Relaxed structures from a DFT study of Ni on Mo's site in MoSe2 (P63/mmc)

They can include metastable forms and reference structures, such as a clean host or a free molecule. Learned potentials proposed many of the starting structures, and made any amorphous part.

A periodic cell (Mo17NiSe36, charge -2), relaxed in r2SCAN+rVV10 with forces of up to 0.13 eV/Å left:
54
Lattice="9.916 0 0 4.958 8.5875 0 0 0 13.0926" pbc="T T T"
Se 9.891 3.968 1.417
Se 4.973 0.948 1.581
Se 3.322 3.828 1.593
Se 6.564 3.844 1.573
Se 8.262 6.746 1.569
Se 11.582 6.743 1.551
Se 4.972 6.759 1.665
Se 1.584 1.05 1.797
Se 8.367 1.089 1.809
Mo 8.223 4.798 3.163
Mo 11.572 4.822 3.171
Mo 3.4 1.944 3.291
Mo 6.512 1.978 3.288
Mo 4.946 4.808 3.26
Mo 6.71 7.627 3.322
Mo 9.933 7.622 3.252
Mo 13.137 7.616 3.311
Ni 9.934 1.265 3.512
Se 9.908 3.515 4.572
Se 3.273 3.861 4.893
Se 6.62 3.883 4.907
Se 8.335 6.601 4.921
Se 11.518 6.612 4.937
Se 4.971 6.702 4.932
Se 1.77 0.898 4.993
Se 4.969 0.93 4.979
Se 8.178 0.931 4.965
Se 3.309 1.922 8.159
Se 6.609 1.923 8.158
Se 9.916 1.927 8.151
Se 4.956 4.785 8.152
Se 8.265 4.779 8.158
Se 11.562 4.779 8.157
Se 6.61 7.641 8.155
Se 9.916 7.644 8.159
Se 13.218 7.644 8.153
Mo 1.655 0.971 9.812
Mo 4.964 0.968 9.82
Mo 8.271 0.972 9.812
Mo 3.308 3.836 9.818
Mo 6.611 3.836 9.817
Mo 9.918 3.835 9.825
Mo 4.96 6.694 9.816
Mo 8.267 6.692 9.819
Mo 11.572 6.69 9.82
Se 3.303 1.918 11.477
Se 6.616 1.919 11.477
Se 9.916 1.918 11.478
Se 4.956 4.788 11.483
Se 8.26 4.781 11.49
Se 11.565 4.781 11.49
Se 6.606 7.648 11.476
Se 9.917 7.64 11.48
Se 13.223 7.648 11.477

A periodic cell (Mo17NiSe36, charge -2, atomic moments summing to 1.8 μB), relaxed in r2SCAN+rVV10:
54
Lattice="9.916 0 0 4.958 8.5875 0 0 0 13.0926" pbc="T T T"
Se 9.888 4.015 1.419
Se 4.987 0.943 1.537
Se 3.272 3.79 1.618
Se 6.58 3.825 1.587
Se 8.252 6.772 1.575
Se 11.596 6.779 1.563
Se 4.963 6.712 1.65
Se 1.6 1.028 1.789
Se 8.375 1.091 1.805
Mo 8.231 4.834 3.164
Mo 11.526 4.871 3.18
Mo 3.434 1.845 3.298
Mo 6.499 1.931 3.294
Mo 4.94 4.77 3.259
Mo 6.67 7.601 3.321
Mo 13.188 7.62 3.308
Mo 9.932 7.662 3.257
Ni 9.951 1.317 3.497
Se 9.907 3.63 4.635
Se 3.232 3.823 4.87
Se 6.635 3.86 4.888
Se 8.324 6.626 4.925
Se 4.955 6.655 4.942
Se 11.538 6.656 4.939
Se 1.763 0.888 4.992
Se 4.987 0.92 5.028
Se 8.21 0.949 4.966
Se 3.308 1.921 8.156
Se 6.611 1.922 8.156
Se 9.916 1.927 8.15
Se 4.955 4.782 8.15
Se 8.268 4.778 8.152
Se 11.561 4.779 8.152
Se 6.609 7.638 8.155
Se 9.916 7.643 8.158
Se 13.22 7.644 8.151
Mo 1.654 0.969 9.81
Mo 4.961 0.969 9.817
Mo 8.27 0.971 9.811
Mo 3.307 3.831 9.813
Mo 6.612 3.834 9.814
Mo 9.916 3.834 9.823
Mo 4.957 6.691 9.814
Mo 8.265 6.689 9.816
Mo 11.573 6.691 9.816
Se 3.302 1.918 11.475
Se 6.615 1.919 11.475
Se 9.917 1.919 11.477
Se 4.954 4.784 11.478
Se 8.259 4.782 11.482
Se 11.569 4.781 11.481
Se 6.606 7.646 11.473
Se 9.917 7.641 11.474
Se 13.223 7.648 11.475

A periodic cell (Mo17NiSe36, charge -2, atomic moments summing to 3.5 μB), relaxed in r2SCAN+rVV10 with forces of up to 0.17 eV/Å left:
54
Lattice="9.916 0 0 4.958 8.5875 0 0 0 13.0926" pbc="T T T"
Se 9.908 4.044 1.414
Se 4.96 0.958 1.585
Se 3.296 3.799 1.596
Se 6.608 3.809 1.591
Se 8.242 6.782 1.568
Se 11.604 6.781 1.575
Se 1.586 1.01 1.745
Se 4.963 6.714 1.65
Se 8.355 1.058 1.76
Mo 11.55 4.848 3.171
Mo 8.27 4.859 3.16
Mo 3.352 1.876 3.285
Mo 6.55 1.897 3.281
Mo 4.949 4.769 3.256
Mo 6.648 7.609 3.322
Mo 9.918 7.649 3.254
Mo 13.198 7.624 3.318
Ni 9.932 1.384 3.537
Se 9.906 3.644 4.649
Se 3.249 3.832 4.875
Se 6.662 3.846 4.869
Se 4.961 6.649 4.947
Se 8.315 6.636 4.928
Se 11.536 6.646 4.928
Se 1.766 0.879 5.033
Se 4.968 0.936 4.967
Se 8.171 0.911 5.029
Se 6.612 7.64 8.147
Se 13.216 7.644 8.144
Se 3.305 1.918 8.152
Se 6.61 1.915 8.152
Se 9.917 1.925 8.155
Se 4.956 4.779 8.159
Se 8.265 4.779 8.156
Se 11.565 4.779 8.153
Se 9.914 7.644 8.157
Mo 1.659 0.96 9.81
Mo 4.961 0.97 9.816
Mo 8.267 0.963 9.809
Mo 3.304 3.828 9.816
Mo 6.617 3.827 9.816
Mo 9.921 3.84 9.823
Mo 4.96 6.7 9.815
Mo 8.261 6.693 9.818
Mo 11.576 6.691 9.815
Se 3.299 1.912 11.481
Se 6.617 1.911 11.481
Se 9.917 1.917 11.472
Se 4.957 4.782 11.476
Se 8.26 4.782 11.482
Se 11.571 4.782 11.484
Se 6.607 7.648 11.48
Se 9.917 7.643 11.475
Se 13.22 7.648 11.478

A periodic cell (Mo17NiSe36), relaxed in r2SCAN+rVV10 with forces of up to 0.15 eV/Å left:
54
Lattice="9.916 0 0 4.958 8.5875 0 0 0 13.0926" pbc="T T T"
Se 8.301 6.707 1.519
Se 1.738 0.9 1.58
Se 5.04 0.956 1.625
Se 3.33 3.831 1.603
Se 6.628 3.779 1.633
Se 9.917 3.936 1.571
Se 4.933 6.702 1.631
Se 11.61 6.754 1.623
Se 8.505 1.088 1.968
Ni 10.408 2.204 3.045
Mo 3.345 1.882 3.23
Mo 11.566 4.822 3.226
Mo 4.974 4.774 3.284
Mo 8.181 4.895 3.252
Mo 6.668 7.496 3.252
Mo 9.903 7.629 3.279
Mo 6.574 1.922 3.369
Mo 13.221 7.582 3.37
Se 1.543 0.958 4.743
Se 9.87 3.743 4.746
Se 3.277 3.802 4.89
Se 4.914 0.938 4.965
Se 6.627 3.839 4.966
Se 11.53 6.647 4.963
Se 4.985 6.668 4.969
Se 8.287 6.698 4.999
Se 8.07 0.832 5.153
Se 3.304 1.909 8.157
Se 6.614 1.913 8.153
Se 9.92 1.909 8.158
Se 4.958 4.769 8.161
Se 8.268 4.77 8.16
Se 11.571 4.77 8.157
Se 6.613 7.638 8.162
Se 9.92 7.637 8.159
Se 13.227 7.634 8.153
Mo 1.659 0.962 9.82
Mo 4.967 0.964 9.812
Mo 8.271 0.959 9.81
Mo 3.312 3.821 9.816
Mo 6.617 3.822 9.818
Mo 9.925 3.821 9.818
Mo 4.964 6.684 9.816
Mo 8.272 6.686 9.816
Mo 11.58 6.685 9.813
Se 3.311 1.909 11.476
Se 6.616 1.906 11.472
Se 9.915 1.908 11.475
Se 4.959 4.771 11.474
Se 8.265 4.771 11.471
Se 11.573 4.774 11.474
Se 6.611 7.634 11.472
Se 9.925 7.638 11.469
Se 13.224 7.638 11.472

A periodic cell (Mo17NiSe36, atomic moments summing to 1.8 μB), relaxed in r2SCAN+rVV10 with forces of up to 0.11 eV/Å left:
54
Lattice="9.916 0 0 4.958 8.5875 0 0 0 13.0926" pbc="T T T"
Se 4.96 0.925 1.546
Se 3.292 3.812 1.621
Se 6.613 3.83 1.615
Se 4.964 6.673 1.605
Se 8.3 6.697 1.556
Se 11.545 6.7 1.553
Se 1.624 0.962 1.73
Se 9.909 3.769 1.74
Se 8.326 1 1.76
Mo 3.41 1.893 3.274
Mo 6.495 1.92 3.272
Ni 9.965 1.919 3.265
Mo 4.953 4.771 3.269
Mo 8.2 4.871 3.277
Mo 11.601 4.864 3.268
Mo 6.658 7.531 3.264
Mo 13.183 7.534 3.267
Mo 9.918 7.639 3.272
Se 1.623 0.972 4.811
Se 8.326 0.996 4.781
Se 9.901 3.793 4.82
Se 3.294 3.816 4.919
Se 6.608 3.83 4.93
Se 4.965 6.674 4.928
Se 4.963 0.923 4.998
Se 8.292 6.71 4.985
Se 11.549 6.699 4.986
Se 3.302 1.907 8.157
Se 6.611 1.908 8.157
Se 9.914 1.907 8.158
Se 4.955 4.769 8.157
Se 8.262 4.769 8.157
Se 11.566 4.769 8.156
Se 6.607 7.633 8.158
Se 9.916 7.635 8.16
Se 13.22 7.634 8.156
Mo 1.655 0.959 9.815
Mo 4.962 0.96 9.816
Mo 8.268 0.959 9.815
Mo 3.308 3.82 9.815
Mo 6.614 3.821 9.815
Mo 9.919 3.819 9.814
Mo 4.961 6.683 9.815
Mo 8.267 6.683 9.815
Mo 11.574 6.682 9.815
Se 3.302 1.908 11.474
Se 6.611 1.908 11.474
Se 9.914 1.907 11.472
Se 4.955 4.769 11.473
Se 8.262 4.768 11.472
Se 11.566 4.768 11.473
Se 6.608 7.633 11.473
Se 9.917 7.632 11.47
Se 13.22 7.634 11.473

A periodic cell (Mo17NiSe36, atomic moments summing to 3.5 μB), relaxed in r2SCAN+rVV10 with forces of up to 0.11 eV/Å left:
54
Lattice="9.916 0 0 4.958 8.5875 0 0 0 13.0926" pbc="T T T"
Se 4.966 0.942 1.583
Se 3.291 3.813 1.619
Se 6.614 3.825 1.613
Se 4.964 6.673 1.612
Se 8.283 6.698 1.581
Se 11.557 6.696 1.583
Se 1.635 0.944 1.669
Se 8.333 0.992 1.703
Se 9.897 3.822 1.663
Mo 3.348 1.895 3.269
Mo 6.559 1.919 3.272
Ni 9.89 1.855 3.268
Mo 4.951 4.764 3.271
Mo 8.235 4.833 3.27
Mo 11.575 4.82 3.271
Mo 6.643 7.575 3.271
Mo 9.918 7.638 3.27
Mo 13.204 7.581 3.269
Se 8.333 0.995 4.836
Se 1.631 0.944 4.868
Se 3.29 3.812 4.921
Se 6.615 3.826 4.928
Se 9.899 3.822 4.879
Se 4.963 6.672 4.929
Se 4.963 0.941 4.958
Se 8.285 6.696 4.959
Se 11.559 6.697 4.956
Se 3.304 1.908 8.157
Se 6.611 1.908 8.158
Se 9.916 1.91 8.159
Se 4.957 4.771 8.159
Se 8.264 4.771 8.157
Se 11.567 4.771 8.156
Se 6.61 7.634 8.158
Se 9.916 7.635 8.16
Se 13.222 7.635 8.158
Mo 1.657 0.959 9.816
Mo 4.963 0.96 9.816
Mo 8.269 0.96 9.816
Mo 3.308 3.821 9.816
Mo 6.616 3.822 9.815
Mo 9.92 3.823 9.816
Mo 4.963 6.685 9.816
Mo 8.268 6.684 9.816
Mo 11.574 6.684 9.815
Se 3.304 1.908 11.475
Se 6.612 1.909 11.474
Se 9.916 1.909 11.472
Se 4.957 4.77 11.473
Se 8.263 4.771 11.474
Se 11.567 4.771 11.475
Se 6.61 7.634 11.474
Se 9.917 7.634 11.472
Se 13.221 7.635 11.474

A periodic cell (Mo17NiSe36, charge +2), relaxed in r2SCAN+rVV10:
54
Lattice="9.916 0 0 4.958 8.5875 0 0 0 13.0926" pbc="T T T"
Se 8.299 6.707 1.514
Se 4.973 0.943 1.583
Se 3.283 3.805 1.622
Se 6.608 3.821 1.595
Se 4.961 6.665 1.594
Se 11.564 6.7 1.583
Se 1.645 0.914 1.709
Se 9.878 3.837 1.697
Se 8.423 1.038 1.789
Mo 3.359 1.878 3.274
Mo 6.548 1.951 3.271
Ni 10.126 2.039 3.274
Mo 4.961 4.769 3.272
Mo 11.567 4.833 3.271
Mo 8.154 4.91 3.27
Mo 6.671 7.464 3.274
Mo 13.233 7.55 3.273
Mo 9.912 7.636 3.272
Se 1.641 0.914 4.842
Se 8.421 1.041 4.757
Se 9.879 3.844 4.842
Se 3.283 3.807 4.922
Se 6.609 3.822 4.948
Se 4.974 0.944 4.963
Se 4.961 6.665 4.952
Se 8.302 6.702 5.03
Se 11.563 6.701 4.96
Se 3.311 1.91 8.162
Se 6.623 1.911 8.16
Se 9.925 1.911 8.163
Se 4.963 4.773 8.166
Se 8.271 4.774 8.164
Se 11.578 4.776 8.161
Se 6.618 7.641 8.168
Se 9.929 7.642 8.168
Se 13.23 7.641 8.162
Mo 1.663 0.966 9.822
Mo 4.973 0.966 9.818
Mo 8.277 0.964 9.819
Mo 3.315 3.823 9.819
Mo 6.623 3.822 9.819
Mo 9.93 3.822 9.816
Mo 4.968 6.689 9.819
Mo 8.276 6.689 9.819
Mo 11.585 6.689 9.82
Se 3.314 1.913 11.478
Se 6.621 1.911 11.477
Se 9.923 1.914 11.475
Se 4.963 4.772 11.472
Se 8.274 4.773 11.47
Se 11.573 4.774 11.476
Se 6.617 7.639 11.474
Se 9.93 7.64 11.47
Se 13.23 7.642 11.478

A periodic cell (Mo17NiSe36, charge -4), relaxed in r2SCAN+rVV10 with forces of up to 0.13 eV/Å left:
54
Lattice="9.916 0 0 4.958 8.5875 0 0 0 13.0926" pbc="T T T"
Se 11.577 6.703 1.523
Se 4.937 0.916 1.571
Se 8.238 0.892 1.584
Se 6.617 3.818 1.6
Se 9.93 3.938 1.563
Se 8.269 6.762 1.615
Se 3.296 3.744 1.678
Se 5.038 6.658 1.651
Se 1.478 1.062 1.942
Ni 9.343 2.265 3.061
Mo 6.553 1.859 3.234
Mo 8.282 4.851 3.221
Mo 4.979 4.735 3.284
Mo 11.607 4.899 3.257
Mo 13.216 7.502 3.251
Mo 9.973 7.627 3.283
Mo 3.42 1.806 3.352
Mo 6.672 7.58 3.367
Se 8.435 0.973 4.735
Se 9.97 3.724 4.751
Se 3.289 3.794 4.921
Se 6.671 3.796 4.887
Se 5.065 0.906 5.007
Se 4.979 6.629 4.955
Se 8.347 6.635 4.967
Se 11.602 6.709 5.002
Se 1.798 0.85 5.094
Se 6.618 7.62 8.139
Se 3.31 1.899 8.156
Se 6.631 1.895 8.165
Se 9.936 1.909 8.172
Se 4.966 4.767 8.16
Se 8.261 4.764 8.174
Se 11.586 4.763 8.161
Se 9.93 7.632 8.163
Se 13.225 7.623 8.158
Mo 1.676 0.918 9.82
Mo 8.288 0.94 9.831
Mo 4.973 0.957 9.828
Mo 3.319 3.816 9.832
Mo 6.613 3.806 9.832
Mo 9.937 3.836 9.838
Mo 4.973 6.686 9.832
Mo 8.26 6.687 9.827
Mo 11.584 6.662 9.831
Se 3.307 1.894 11.499
Se 6.629 1.892 11.503
Se 9.941 1.901 11.488
Se 4.968 4.769 11.503
Se 8.255 4.773 11.491
Se 11.59 4.766 11.503
Se 6.62 7.633 11.514
Se 9.927 7.633 11.495
Se 13.225 7.629 11.501

A periodic cell (Mo17NiSe36, charge -4, atomic moments summing to 1.7 μB), relaxed in r2SCAN+rVV10 with forces of up to 0.22 eV/Å left:
54
Lattice="9.916 0 0 4.958 8.5875 0 0 0 13.0926" pbc="T T T"
Se 4.976 0.935 1.544
Se 3.279 3.801 1.633
Se 6.624 3.821 1.619
Se 4.968 6.668 1.62
Se 8.284 6.698 1.586
Se 11.561 6.707 1.557
Se 1.629 0.968 1.677
Se 8.289 0.965 1.676
Se 9.92 3.825 1.66
Mo 3.409 1.855 3.266
Mo 6.517 1.896 3.269
Ni 9.861 1.942 3.278
Mo 4.957 4.758 3.269
Mo 8.255 4.849 3.269
Mo 11.575 4.879 3.271
Mo 13.183 7.547 3.27
Mo 6.653 7.573 3.268
Mo 9.93 7.648 3.268
Se 1.626 0.972 4.851
Se 8.286 0.962 4.866
Se 3.279 3.8 4.905
Se 6.627 3.821 4.913
Se 9.918 3.828 4.888
Se 4.968 6.666 4.925
Se 4.974 0.935 4.994
Se 8.282 6.703 4.95
Se 11.563 6.71 4.98
Se 3.297 1.909 8.142
Se 6.62 1.901 8.143
Se 8.258 4.772 8.143
Se 11.572 4.764 8.143
Se 6.612 7.625 8.14
Se 13.216 7.638 8.142
Se 9.921 1.915 8.16
Se 4.96 4.773 8.153
Se 9.921 7.639 8.161
Mo 1.67 0.932 9.814
Mo 8.261 0.949 9.816
Mo 4.959 0.979 9.816
Mo 3.304 3.812 9.817
Mo 6.621 3.806 9.816
Mo 9.914 3.848 9.819
Mo 4.959 6.696 9.817
Mo 8.256 6.673 9.816
Mo 11.583 6.662 9.816
Se 3.296 1.908 11.49
Se 6.62 1.902 11.492
Se 9.923 1.912 11.471
Se 4.962 4.772 11.48
Se 8.255 4.773 11.49
Se 11.574 4.766 11.491
Se 6.614 7.631 11.493
Se 9.922 7.638 11.471
Se 13.216 7.641 11.488

A periodic cell (Mo17NiSe36, charge -3, atomic moments summing to 0.9 μB), relaxed in r2SCAN+rVV10 with forces of up to 0.21 eV/Å left:
54
Lattice="9.916 0 0 4.958 8.5875 0 0 0 13.0926" pbc="T T T"
Se 9.899 3.981 1.426
Se 11.582 6.764 1.548
Se 4.983 0.95 1.555
Se 3.303 3.814 1.602
Se 6.576 3.836 1.582
Se 8.262 6.759 1.57
Se 4.968 6.74 1.66
Se 1.582 1.051 1.807
Se 8.366 1.084 1.818
Mo 8.241 4.821 3.165
Mo 11.555 4.858 3.176
Mo 3.421 1.903 3.29
Mo 6.499 1.953 3.293
Mo 4.944 4.794 3.257
Mo 6.696 7.607 3.321
Mo 9.931 7.648 3.255
Mo 13.147 7.604 3.312
Ni 9.928 1.251 3.513
Se 9.915 3.552 4.577
Se 3.257 3.849 4.88
Se 6.632 3.879 4.895
Se 8.335 6.614 4.923
Se 11.52 6.636 4.948
Se 4.965 6.679 4.937
Se 1.771 0.892 4.988
Se 4.97 0.93 5.007
Se 8.173 0.931 4.974
Se 9.918 1.931 8.149
Se 4.957 4.782 8.144
Se 8.267 4.778 8.149
Se 13.219 7.648 8.149
Se 3.31 1.926 8.153
Se 6.608 1.92 8.153
Se 11.56 4.781 8.151
Se 6.609 7.636 8.155
Se 9.918 7.643 8.153
Mo 1.66 0.971 9.809
Mo 4.96 0.969 9.817
Mo 8.27 0.979 9.812
Mo 3.31 3.836 9.815
Mo 6.613 3.833 9.815
Mo 9.913 3.841 9.825
Mo 4.957 6.687 9.814
Mo 8.268 6.686 9.818
Mo 11.573 6.691 9.818
Se 3.305 1.922 11.479
Se 6.61 1.919 11.481
Se 9.92 1.922 11.478
Se 4.957 4.782 11.487
Se 8.259 4.781 11.494
Se 11.565 4.782 11.49
Se 6.605 7.645 11.473
Se 9.919 7.643 11.483
Se 13.222 7.651 11.476

A periodic cell (Mo17NiSe36, charge -1, atomic moments summing to 0.9 μB), relaxed in r2SCAN+rVV10:
54
Lattice="9.916 0 0 4.958 8.5875 0 0 0 13.0926" pbc="T T T"
Se 9.881 3.99 1.418
Se 4.973 0.944 1.585
Se 3.303 3.807 1.599
Se 6.561 3.835 1.571
Se 8.252 6.745 1.574
Se 11.591 6.746 1.576
Se 4.968 6.742 1.66
Se 1.6 1.018 1.788
Se 8.392 1.099 1.816
Mo 8.208 4.791 3.164
Mo 11.545 4.805 3.171
Mo 3.39 1.905 3.3
Mo 6.528 1.969 3.29
Mo 4.94 4.789 3.262
Mo 6.693 7.615 3.33
Mo 9.928 7.626 3.257
Mo 13.172 7.633 3.31
Ni 9.967 1.318 3.519
Se 9.898 3.558 4.623
Se 3.257 3.837 4.893
Se 6.615 3.865 4.907
Se 8.329 6.595 4.927
Se 11.531 6.616 4.921
Se 4.961 6.681 4.942
Se 1.778 0.87 5.013
Se 4.983 0.925 4.983
Se 8.207 0.941 4.969
Se 3.309 1.916 8.161
Se 6.609 1.917 8.161
Se 9.916 1.919 8.154
Se 4.955 4.778 8.157
Se 8.266 4.772 8.159
Se 11.563 4.773 8.158
Se 6.611 7.634 8.159
Se 9.917 7.637 8.162
Se 13.219 7.637 8.156
Mo 1.654 0.964 9.813
Mo 4.962 0.962 9.82
Mo 8.269 0.964 9.813
Mo 3.307 3.826 9.817
Mo 6.612 3.828 9.817
Mo 9.918 3.826 9.824
Mo 4.958 6.689 9.817
Mo 8.265 6.685 9.819
Mo 11.573 6.685 9.819
Se 3.302 1.911 11.477
Se 6.615 1.912 11.476
Se 9.916 1.911 11.476
Se 4.955 4.78 11.477
Se 8.259 4.776 11.48
Se 11.57 4.775 11.481
Se 6.607 7.642 11.475
Se 9.917 7.636 11.475
Se 13.222 7.643 11.477

A periodic cell (Mo17NiSe36, charge -1, atomic moments summing to 2.7 μB), relaxed in r2SCAN+rVV10 with forces of up to 0.15 eV/Å left:
54
Lattice="9.916 0 0 4.958 8.5875 0 0 0 13.0926" pbc="T T T"
Se 9.901 4.052 1.418
Se 4.969 0.953 1.576
Se 3.289 3.795 1.602
Se 6.611 3.812 1.596
Se 4.961 6.699 1.643
Se 8.246 6.785 1.566
Se 11.596 6.787 1.564
Se 1.566 1.018 1.788
Se 8.381 1.069 1.792
Mo 8.266 4.864 3.166
Mo 11.542 4.859 3.168
Mo 3.374 1.872 3.297
Mo 6.54 1.906 3.293
Mo 4.948 4.766 3.259
Mo 6.644 7.588 3.32
Mo 13.197 7.605 3.312
Mo 9.922 7.657 3.256
Ni 9.932 1.349 3.515
Se 9.905 3.646 4.642
Se 3.242 3.832 4.875
Se 6.659 3.852 4.879
Se 8.319 6.642 4.935
Se 11.531 6.648 4.933
Se 1.747 0.881 4.999
Se 4.972 0.928 4.99
Se 8.206 0.925 4.981
Se 4.957 6.639 4.952
Se 3.306 1.92 8.155
Se 6.609 1.92 8.156
Se 9.916 1.926 8.153
Se 4.956 4.779 8.153
Se 8.266 4.778 8.155
Se 11.563 4.779 8.155
Se 6.61 7.639 8.156
Se 9.915 7.641 8.159
Se 13.22 7.642 8.153
Mo 1.655 0.97 9.81
Mo 4.962 0.968 9.815
Mo 8.271 0.971 9.81
Mo 3.308 3.832 9.814
Mo 6.614 3.833 9.814
Mo 9.919 3.835 9.822
Mo 4.961 6.691 9.814
Mo 8.267 6.69 9.816
Mo 11.574 6.692 9.816
Se 3.302 1.917 11.473
Se 6.613 1.917 11.473
Se 9.915 1.918 11.473
Se 4.956 4.781 11.476
Se 8.259 4.781 11.48
Se 11.569 4.782 11.481
Se 6.606 7.645 11.471
Se 9.916 7.643 11.474
Se 13.223 7.646 11.472

A periodic cell (Mo17NiSe36, charge -1, atomic moments summing to 4.3 μB), relaxed in r2SCAN+rVV10 with forces of up to 0.12 eV/Å left:
54
Lattice="9.916 0 0 4.958 8.5875 0 0 0 13.0926" pbc="T T T"
Se 1.638 0.945 1.646
Se 4.961 0.95 1.597
Se 3.295 3.812 1.622
Se 6.617 3.82 1.617
Se 9.905 3.825 1.645
Se 4.963 6.681 1.619
Se 8.279 6.693 1.591
Se 11.563 6.692 1.595
Se 8.297 0.969 1.659
Mo 3.335 1.893 3.272
Mo 6.568 1.905 3.269
Ni 9.952 1.937 3.271
Mo 4.954 4.766 3.271
Mo 8.247 4.822 3.271
Mo 11.571 4.811 3.272
Mo 6.642 7.593 3.272
Mo 9.917 7.636 3.271
Mo 13.198 7.593 3.272
Se 1.638 0.945 4.896
Se 4.964 0.949 4.946
Se 8.304 0.972 4.876
Se 3.295 3.813 4.921
Se 6.619 3.818 4.923
Se 9.905 3.827 4.899
Se 4.963 6.681 4.925
Se 11.564 6.691 4.948
Se 8.279 6.692 4.951
Se 3.302 1.906 8.153
Se 6.611 1.905 8.153
Se 9.915 1.908 8.156
Se 4.956 4.77 8.158
Se 8.263 4.769 8.154
Se 11.566 4.769 8.153
Se 6.608 7.634 8.154
Se 9.915 7.634 8.158
Se 13.22 7.636 8.152
Mo 1.657 0.956 9.815
Mo 4.962 0.96 9.815
Mo 8.266 0.957 9.815
Mo 3.307 3.818 9.815
Mo 6.615 3.818 9.814
Mo 9.92 3.822 9.815
Mo 4.96 6.685 9.815
Mo 8.264 6.682 9.815
Mo 11.575 6.682 9.814
Se 3.302 1.905 11.477
Se 6.612 1.905 11.477
Se 9.915 1.907 11.473
Se 4.957 4.769 11.472
Se 8.262 4.768 11.475
Se 11.567 4.769 11.476
Se 6.609 7.634 11.476
Se 9.916 7.632 11.472
Se 13.219 7.635 11.477

A periodic cell (Mo17NiSe36, charge +1, atomic moments summing to 0.9 μB), relaxed in r2SCAN+rVV10 with forces of up to 0.14 eV/Å left:
54
Lattice="9.916 0 0 4.958 8.5875 0 0 0 13.0926" pbc="T T T"
Se 8.298 6.7 1.539
Se 4.985 0.943 1.575
Se 3.27 3.799 1.623
Se 6.592 3.831 1.602
Se 4.962 6.647 1.594
Se 11.564 6.708 1.575
Se 1.644 0.919 1.709
Se 9.881 3.834 1.699
Se 8.449 1.055 1.807
Mo 3.369 1.87 3.273
Mo 6.547 1.952 3.276
Ni 10.152 2.054 3.273
Mo 4.937 4.755 3.272
Mo 11.563 4.846 3.272
Mo 8.158 4.876 3.274
Mo 6.643 7.484 3.27
Mo 13.234 7.549 3.268
Mo 9.922 7.641 3.272
Se 8.448 1.056 4.739
Se 1.642 0.918 4.839
Se 9.882 3.837 4.842
Se 3.269 3.8 4.922
Se 6.592 3.833 4.947
Se 4.96 6.648 4.945
Se 4.98 0.94 4.971
Se 8.296 6.702 5.005
Se 11.569 6.711 4.968
Se 3.311 1.911 8.161
Se 6.621 1.912 8.161
Se 9.924 1.912 8.164
Se 4.962 4.772 8.164
Se 8.27 4.774 8.163
Se 11.576 4.775 8.161
Se 6.617 7.638 8.165
Se 9.927 7.641 8.166
Se 13.23 7.64 8.161
Mo 1.665 0.964 9.82
Mo 4.973 0.966 9.819
Mo 8.278 0.964 9.819
Mo 3.316 3.824 9.819
Mo 6.623 3.824 9.819
Mo 9.929 3.824 9.818
Mo 4.969 6.688 9.819
Mo 8.277 6.689 9.819
Mo 11.585 6.688 9.82
Se 3.313 1.912 11.478
Se 6.621 1.912 11.477
Se 9.923 1.913 11.474
Se 4.962 4.773 11.475
Se 8.271 4.773 11.473
Se 11.575 4.774 11.477
Se 6.617 7.638 11.475
Se 9.928 7.639 11.473
Se 13.23 7.64 11.477

A periodic cell (Mo17NiSe36, charge +1, atomic moments summing to 2.6 μB), relaxed in r2SCAN+rVV10 with forces of up to 0.19 eV/Å left:
54
Lattice="9.916 0 0 4.958 8.5875 0 0 0 13.0926" pbc="T T T"
Se 1.672 0.931 1.644
Se 5.012 0.956 1.615
Se 3.304 3.817 1.618
Se 6.606 3.812 1.629
Se 9.909 3.857 1.634
Se 4.952 6.672 1.627
Se 8.294 6.697 1.59
Se 11.593 6.729 1.611
Se 8.447 1.056 1.836
Ni 10.277 2.124 3.174
Mo 3.337 1.885 3.267
Mo 6.569 1.935 3.326
Mo 4.95 4.762 3.288
Mo 8.208 4.828 3.28
Mo 11.563 4.814 3.262
Mo 6.631 7.553 3.277
Mo 9.933 7.645 3.288
Mo 13.224 7.574 3.323
Se 1.583 0.963 4.839
Se 9.893 3.769 4.842
Se 8.275 0.949 4.945
Se 3.279 3.806 4.923
Se 4.949 0.95 4.974
Se 6.605 3.837 4.965
Se 4.973 6.656 4.965
Se 8.284 6.695 4.967
Se 11.557 6.673 4.974
Se 6.618 1.907 8.147
Se 13.227 7.639 8.146
Se 3.308 1.908 8.152
Se 9.923 1.91 8.155
Se 4.961 4.772 8.153
Se 8.272 4.772 8.15
Se 11.572 4.771 8.15
Se 6.617 7.639 8.152
Se 9.921 7.637 8.152
Mo 1.663 0.962 9.811
Mo 4.97 0.963 9.806
Mo 8.274 0.962 9.805
Mo 3.314 3.823 9.807
Mo 6.623 3.822 9.804
Mo 9.927 3.824 9.808
Mo 4.967 6.69 9.806
Mo 8.273 6.687 9.806
Mo 11.581 6.688 9.805
Se 3.312 1.911 11.466
Se 6.618 1.911 11.463
Se 9.918 1.911 11.464
Se 4.963 4.774 11.46
Se 8.267 4.774 11.462
Se 11.574 4.776 11.464
Se 6.615 7.636 11.464
Se 9.923 7.637 11.46
Se 13.225 7.639 11.462
